Ni5InCu4Bi2 (Cm, No. 8), in the Ni5AgCu4Bi2 lattice
functional: HISS
DOS near E_F (about ±0.4 eV): 0.310 states/eV per atom

Bi2Si3O9 (P63/m, No. 176), at 2 GPa
functional: evGW0@PBEsol
calculated smallest valence-to-conduction band gap at the same k-point: 5.587 eV

1T-niobium ditelluride, -2.4% uniaxial strain parallel to [11-20]
functional: HISS
calculated band gap E_g: 0.00 eV
measured: unstrained NbTe2 (C2/m): band gap = 0 eV (a metal, no gap)

reidite (zirconium silicate)
functional: CAM-B3LYP
calculated smallest valence-to-conduction band gap at the same k-point: 9.523 eV

cubic strontium titanate (Pm-3m, No. 221), (111)-plane biaxial strain: +1.2%
functional: DD-r2SCANH
calculated smallest valence-to-conduction band gap at the same k-point: 4.005 eV
measured: unstrained SrTiO3 (perovskite, Pm-3m): smallest direct gap = 3.75 eV (ellipsometry)

Pb4SrTe5 (R-3m), +1.6% biaxial strain in the (0001) plane, other dimensions held
functional: HSE
calculated band gap E_g: 1.50 eV

TeAsI (P21/m, No. 11), (100)-plane biaxial strain: +2.4%
functional: GW (G₀W₀@r2SCAN)
calculated band gap E_g: 1.41 eV

CsMg4SbBi2 (P4/mmm, No. 123)
functional: mBEEF
heat of formation: -0.46 eV atom⁻¹